DFT results

PET-OMAD-S (machine-learned potential) gives trigonal ordered Si0.5Ge0.5 (P3m1) a volume of 21 Å³ per atom. DFT (PBE) predicts that trigonal TiMoN2 (P-3m1) (cell parameters taken from ZrMoN2) has a mean Fermi velocity of 3.186 10⁵ m/s. MACE-MPA-0 (machine-learned potential) gives cubic ordered Sn0.125Si0.875 (P-43m) ((001)-plane biaxial strain: +1%) an energy relative to the unstrained cell of 1.690 meV/atom and a mean in-plane stress, positive in tension of 1.211 GPa. DFT (PBE) gives orthorhombic Li2CdSiO4 (C222_1) (uniaxial ε_[001] = +1.5%, ε_⊥ = 0) a computed band gap of 2.9 eV. PET-OMAD-S (machine-learned potential) predicts that monoclinic ordered HgS0.5Se0.5 (Cm) ((010)-plane biaxial strain: +1.6%) has a volume of 27 Å³ per atom. DFT (r2SCAN) predicts that HfZrN (Pm) (-1.5% biaxial strain in the (001) plane) has a volume of 15 Å³ per atom. DFT-LDA gives hexagonal-diamond Ge (P63/mmc) (+1% uniaxial strain along [11-20]) a lowest optical phonon at the zone centre (negative if imaginary) of 52.99 cm⁻¹. GW (G0W0@PBE) predicts that wurtzite GaP (P63mc) has a computed smallest direct gap of 2.021 eV. In the lab, GaP (wurtzite, P63mc) shows a band gap of 2.13 eV (nanostructure, 4 K). DFT (PBE) predicts that Ba2NF (P-3m1) (+1.5% biaxial strain in the (0001) plane) (remark: without LO-TO splitting) has a highest zone-center phonon of 398 cm⁻¹. revPBE gives trigonal TaPtS2Se2 (P-3m1) (remark: doubtful: it includes the strain energy of another functional's geometry) a formation energy of -0.5 eV per atom. GFN1-xTB (tight binding) predicts that α-trisilicon tetranitride ((0001)-plane biaxial strain: -1.5%) has an energy relative to the unstrained cell of 5.688 meV/atom and a mean in-plane stress, positive in tension of -5.343 GPa. DFT (PBEsol) predicts that rhombohedral PbFe2TiO6 (R3) (+1% biaxial strain parallel to (0001), zero out-of-plane strain) has a mean distance to the nearest neighbour of 1.998 Å, a shortest distance from Fe to its first shell of neighbours of 1.931 Å and a longest distance from Fe to its first shell of neighbours of 2.158 Å.